When Sc5Ga3 [P6_3/mcm] is calculated with rVV10, the E_f is -0.5 eV/atom. Experiment gives it a formation enthalpy of -475 kJ/mol (give or take 0.021, by high-temperature direct synthesis calorimetry).

When K3Ta2AsSe11 [Cc] is calculated with AM05, the E_f is -0.7 eV/atom.

We ran r2SCAN+D4 on B1 yttrium monosulfide and found that its E_f is -2.3 eV/atom.

We ran BEEF-vdW on yttrium hexaboride [Pm-3m] and found that its E_f is -0.4 eV/atom.

We ran HSEsol on Pd2Ga [Pnma] and found that its E_f is -0.8 eV/atom. In the lab, it shows a formation enthalpy of -193 kJ/mol (give or take 0.021, by high-temperature direct synthesis calorimetry).

When Heusler Co2MnGe is calculated with r2SCAN+rVV10, the E_f is -0.3 eV/atom. Experiment gives it a formation enthalpy of -126.4 kJ/mol (powder, 298 K, high-temperature direct synthesis calorimetry).

We ran revTPSS on rock-salt PbSe [Fm-3m] and found that its E_f is -0.6 eV/atom. When PbSe (Fm-3m) is measured, the formation enthalpy is -99.997 kJ/mol.

We ran r2SCAN+D4 on diaspore (AlO(OH)) [Pnma] and found that its E_f is -2.5 eV/atom. When it is measured, the formation enthalpy is -2000 kJ/mol for Al2O3(H2O) (diaspore, 298 K).